DFT results

r2SCAN+U run on orthorhombic CrLiO₄V₂ in Cmmm finished: volume per atom = 9.6 Å^3/atom
r2SCAN+U run on monoclinic F₆K₂NiPd in C2/m finished: volume per atom = 14.3 Å^3/atom
r2SCANh run on orthorhombic ILuS in Pmmn finished: volume per atom = 34.2 Å^3/atom
r2SCAN+rVV10 run on tetragonal AuCl₆Cs₂Li in I4/mmm finished: volume per atom = 27.8 Å^3/atom
HSE06 run on monoclinic gold(III) phosphate in C2/c finished: volume per atom = 14.7 Å^3/atom
r2SCAN+U run on orthorhombic AsCs₂FeO₅ in C222₁ finished: volume per atom = 22.6 Å^3/atom
r2SCAN run on ilmenite-type MnNiO₃ finished: volume per atom = 9.3 Å^3/atom
r2SCAN run on cubic PbPd₂Tm in Fm-3m finished: volume per atom = 19.5 Å^3/atom
r2SCAN run on tetragonal CaCoFe₃Na₃O₈ in P-4 finished: volume per atom = 13.4 Å^3/atom
r2SCAN run on delta2-molybdenum mononitride, nonmagnetic calculation finished: volume per atom = 10.0 Å^3/atom; vs measured: MoN (P63mc): volume 10.01 Å³/atom (diffraction)
r2SCAN run on tetragonal C₅Ta₄Ti in I4/mmm finished: volume per atom = 10.9 Å^3/atom
r2SCAN run on CaNi4P2 in P42/mnm finished: volume per atom = 12.7 Å^3/atom